First-principles data

| formula | symmetry | functional | remark | result | observed |
|---|---|---|---|---|---|
| Pb8Sn7WTe16 | Cm | r2SCAN+rVV10 | the magnetic order is undecided | largest atomic moment 2.27 μB; magnetisation 0.04 T; size of the spin polarisation at Fermi level 86 %; lead of parallel spins over the best other order 3 meV per magnetic atom | - |
| Ni-Cu compound NiCu$_2$ | P-3m1, No. 164 | r2SCAN+rVV10 | the magnetic order is undecided | largest atomic moment 0.40 μB; magnetisation 0.00 T; size of the spin polarisation at Fermi level 0.00 %; lead of parallel spins over the best other order -1 meV per magnetic atom | - |
| manganese phosphide | Pnma, No. 62 | DFT-r2SCAN | - | largest atomic moment 2.64 μB; magnetisation 0.00 T; size of the spin polarisation at Fermi level 0.00 %; lead of parallel spins over the best other order -29 meV per magnetic atom | ordered moment = 1.29 μB (for Mn), saturation moment per atom = 0.6 μB |
| Mn-Ga-Al compound Mn$_4$GaAl | P-1, No. 2 | DFT-r2SCAN | - | largest atomic moment 3.61 μB; magnetisation 0.00 T; size of the spin polarisation at Fermi level 0.00 % | - |
| hafnium rhodium antimonide (Hf$_5$RhSb$_2$) | I4/mcm, No. 140 | DFT-r2SCAN | the magnetic order is undecided | largest atomic moment 0.08 μB; magnetisation 0.04 T; size of the spin polarisation at Fermi level 9 %; lead of parallel spins over the best other order 1 meV per magnetic atom | - |
| CaCoTi(PO$_4$)$_3$ | R3c, No. 161 | r2SCAN+U | - | largest atomic moment 3.07 μB; magnetisation 0.00 T; lead of parallel spins over the best other order -30 meV per magnetic atom | - |
| Mn$_2$Fe$_4$GeSi | R-3m, No. 166 | DFT-r2SCAN | - | largest atomic moment 2.84 μB; magnetisation 0.00 T; size of the spin polarisation at Fermi level 0.00 %; lead of parallel spins over the best other order -108 meV per magnetic atom | - |
| Mg-Ti-Al compound Mg$_{16}$TiAl$_{12}$ | I-43m, No. 217 | DFT-r2SCAN | the magnetic order is undecided | largest atomic moment 0.88 μB; magnetisation 0.02 T; size of the spin polarisation at Fermi level 15 %; lead of parallel spins over the best other order 1 meV per magnetic atom | - |
| bismuth molybdenum oxide (BiMoO$_4$) | P2$_1$/c, No. 14 | DFT-r2SCAN | - | largest atomic moment 0.43 μB; magnetisation 0.14 T; lead of parallel spins over the best other order 1.2 meV per magnetic atom | - |
| GeNb$_{16}$V$_{15}$O$_{80}$ | Cm, No. 8 | DFT-r2SCAN | the magnetic order is undecided | largest atomic moment 0.06 μB; magnetisation 0.00 T; size of the spin polarisation at Fermi level 39 % | - |
| V-Co-Sn compound VCoSn$_4$ | I422, No. 97 | DFT-r2SCAN | - | largest atomic moment 1.64 μB; magnetisation 0.00 T; size of the spin polarisation at Fermi level 0.00 %; lead of parallel spins over the best other order -17 meV per magnetic atom | - |
| neodymium osmium oxide (Nd$_6$OsO$_{12}$) | R-3, No. 148 | DFT-r2SCAN | 4f moments left out; the magnetic order is undecided | largest atomic moment 0.91 μB; magnetisation 0.08 T; lead of parallel spins over the best other order 1 meV per magnetic atom | - |
| lutetium copper titanium oxide (Lu$_{24}$Cu$_7$TiO$_{48}$) | P1, No. 1 | r2SCAN+U | the magnetic order is undecided | largest atomic moment 0.65 μB; magnetisation 0.01 T; lead of parallel spins over the best other order 0.0 meV per magnetic atom | - |
| Ag$_{24}$TcP$_7$Te$_{32}$ | P1, No. 1 | r2SCAN+rVV10 | the magnetic order is undecided | largest atomic moment 1.21 μB; magnetisation 0.01 T; lead of parallel spins over the best other order 0.0 meV per magnetic atom | - |
| lanthanum scandium tungsten oxide (La$_{17}$Sc$_6$WO$_{36}$) | P1, No. 1 | DFT-HSE06 | the magnetic order is undecided | largest atomic moment 1.47 μB; magnetisation 0.04 T | - |
| Sr$_{24}$W$_7$SbO$_{48}$ | P-1, No. 2 | r2SCANh | the magnetic order is undecided | largest atomic moment 0.24 μB; magnetisation 0.01 T | - |